Simulation summary

* orthorhombic chromium molybdenum arsenide CrMoAs2 (No. 26): LDA calculated band gap Eg 0.00 eV
* monoclinic C6H8N2O2 (No. 14): HSE06+D3 calculated lowest direct band-gap energy E_dir 3.353 eV
* cubic CsBaHgBi intermetallic (No. 216): HSE06 ΔHf -0.62 eV/atom
* tetragonal Li10SiP2Se12 (No. 105), +1% uniaxial strain along [100]: PET-OMat-S (machine-learned potential) volume 22.9 Å³ per atom
* rhombohedral Sn2C11Si (No. 160): PET-MAD-S 1.6 (machine-learned potential) elastic stiffness c11 621.4 GPa, elastic stiffness c12 141.5 GPa, elastic stiffness c13 17.26 GPa, elastic stiffness c33 58.13 GPa, elastic stiffness c44 -23.23 GPa
* HfTiGe (P-62m): r2SCAN volume 17.6 Å³ per atom
* orthorhombic tantalum niobium tin selenide Ta2NbSnSe8 (No. 25): PET-OMat-S (machine-learned potential) (remark: doubtful: it includes the strain energy of another functional's geometry) ΔHf -0.59 eV/atom
* monoclinic barium yttrium zirconium oxide Ba2YZrO6 (No. 12), +2.25% biaxial strain in the (010) plane, other dimensions held: r2SCAN power reflection coefficient at 589 nm 6.489 %, index of refraction n for 589 nm light 1.681, k (589 nm) 0.047, index of refraction n for 193 nm light 2.546, k (193 nm) 0.962
* monoclinic CoCu11 intermetallic (No. 12), +3% biaxial strain in the (010) plane: SevenNet-0 (machine-learned potential) volume 12.1 Å³ per atom
* trigonal vanadium tin selenide V2Sn3Se10 (No. 164): M06-SX magnetic moment per atom 0.13 μB/atom
* CuAu-I-type MnPd: PBEsol (remark: not the ground state) volume 14.5 Å³ per atom [experiment: volume = 14.84 Å³/atom (diffraction)]
* tetragonal MgY2 intermetallic (No. 139): PBEsol volume 28.1 Å³ per atom
* RaAgSF (P4/nmm): rSCAN calculated band gap Eg 1.67 eV
* monoclinic TaCo intermetallic (No. 11): r2SCAN average nearest-neighbor distance at the 12-coordinate Co site 2.761 Å
* alpha-PbO2-type SnO2 (Pbcn): PBEsol threshold energy for strong absorption (10 per micrometer) 3.409 eV, power reflection coefficient at 589 nm 15.53 %, index of refraction n for 589 nm light 2.286, k (589 nm) 0.163, index of refraction n for 193 nm light 2.243, k (193 nm) 0.729 [experiment: SnO2 (P42/mnm): refractive index = 2.1]
* monoclinic Li2GeTe3 (No. 8), Cm order: PBEsol crystal density 4.923 g cm⁻³, mean nearest-neighbor separation 2.721 Å, cell parameter a 6.793 Å, b 12.58 Å, c 7.967 Å, lattice parameter β (conventional cell) 111.6 °
* tetragonal Al8P2As4BiSb (No. 121): HSE06 calculated lowest direct band-gap energy E_dir 1.484 eV
* orthorhombic Ir4CuPt3 intermetallic (No. 42): BEEF-vdW volume 14.9 Å³ per atom
* tetragonal potassium barium platinum oxide K2BaPtO4 (No. 119), -2% biaxial strain in the (001) plane: r2SCAN cell parameter a 6.174 Å, c 7.099 Å, crystal density 5.824 g cm⁻³, mean nearest-neighbor separation 2.210 Å, shortest K–neighbor distance in the first coordination shell 2.450 Å, d_max from K to its first coordination shell 2.826 Å
* orthorhombic MoFeGa intermetallic (No. 44), spins up-up-down: PBEsol calculated band gap Eg 0.00 eV
* tetragonal V2Al intermetallic (No. 139): AM05 electronic density of states near the Fermi level (within about 0.2 eV) 0.905 states/eV per atom, Fermi velocity averaged over the Fermi surface 2.856 10⁵ m/s
* tetragonal iron aluminum germanide FeAlGe (No. 129): SevenNet-0 (machine-learned potential) volume 14.5 Å³ per atom
* tetragonal Fe6IrPtAl8 intermetallic (No. 139): PBEsol+DMFT largest long-lived d-shell local moment in the paramagnetic state 0.663 μ_B, maximum equal-time d-shell moment 1.747 μ_B, mass enhancement m*/m 1.639
* trigonal SnSi5CGe5 (No. 156): PET-OMAD-S (machine-learned potential) volume 20.3 Å³ per atom
* tetragonal magnesium zirconium nitride MgZr3N4 (No. 139): MACE-MPA-0 (machine-learned potential) (remark: without LO-TO splitting) highest Γ-point phonon frequency 450 cm⁻¹
* NbNi2Fe (P4/mmm): MS1 (remark: doubtful: it includes the strain energy of another functional's geometry) ΔHf -0.03 eV/atom
* monoclinic cobalt digermanide (No. 12): optB86b-vdW calculated band gap Eg 0.00 eV [experiment: CoGe2 (phase not stated): band gap = 0 eV (metallic, no gap)]
* Sn3ZnTe4 (R-3m): r2SCAN+SOC electronic density of states near the Fermi level (within about 0.2 eV) 0.147 states/eV per atom
* orthorhombic MgRuCuZn intermetallic (No. 47), +3.6% biaxial strain in the (001) plane, other dimensions held: LAK calculated band gap Eg 0.00 eV
* orthorhombic Ta4IrRhCo2 intermetallic (No. 38): MACE-MPA-0 (machine-learned potential) ΔHf -0.29 eV/atom
* rhombohedral HfSeI2 (No. 160): HSE06 ΔHf -0.64 eV/atom
* FeCoC (P2/m), spins up-up-down-down: WC maximum spin magnetic moment on a single atom 1.629 μ_B, ΔE vs. the FM-start solution 35.15 meV per Fe atom